Within r2SCAN, orthorhombic SbNbO4 in Cmc2_1 is found to have a calculated band gap Eg of 2.4 eV. In the lab, SbNbO4 (Pna21) shows a band gap of 3.1 eV (powder, diffuse reflectance).
monoclinic Cu-Pt-Al compound CuPtAl3 in P2/c (2/2 SL) was studied in HISS, where its V/N equals 15 A^3/atom.
Within SevenNet-0 (machine-learned potential), C15 Co2Ti is found to have a formation energy of -0.4 eV atom⁻¹.
Within PBEsol, orthorhombic HgGeS in Pmmn is found to have a lattice constant a of 3.506 Å, a b of 5.291 Å, a ρ_calc of 7.529 g/cm3, a nearest-neighbor distance averaged over all atoms of 2.640 Å and a mean S–neighbor distance (4 nearest neighbors) of 2.541 Å.
orthorhombic La-Au-In-Ga compound LaAuInGa2 in Imm2 was studied in HSE06, where its calculated band gap Eg equals 0.0 eV.
monoclinic SnCu2MgSe2S2 in P2 (1/1 SL) was studied in MACE-MPA-0 (machine-learned potential), where its Debye temperature from elastic wave velocities equals 248.4 K.
Within PBEsol, monoclinic Mn2Ca2SbAsH2 in P2_1/m (2/2 SL) (remark: not the ground state) is found to have a DOS near EF (about ±0.4 eV) of 0.418 states/eV per atom, a spin polarization P close to the Fermi level of -22.95 % and a maximum site-projected spin moment of 1.979 μ_B.
Within PBEsol, orthorhombic titanium tin nitride (Ti3SnN) in Cmcm is found to have a V/N of 15 A^3/atom.
Within SevenNet-l3i5 (machine-learned potential), orthorhombic Sr-Ca-Au-Zn compound SrCaAu2Zn2 in Pmc2_1 (1/1 SL) is found to have a V/N of 23 A^3/atom.
Within LDA, tetragonal calcium cobalt tin silicide (Ca2Co2SnSi) in P4mm (1/1 SL) (remark: doubtful: it includes the strain energy of another functional's geometry) is found to have a formation energy of -0.5 eV atom⁻¹.
Within DD-r2SCANH, tetragonal Rb2MnCl4 (dirubidium manganese tetrachloride) in I4/mmm (remark: not the ground state) is found to have a calculated band gap Eg of 6.2 eV.
Within PBEsol, orthorhombic AlGaNi2CoFeTi2 in Pmm2 (1/1 SL) is found to have a calculated band gap Eg of 0.0 eV.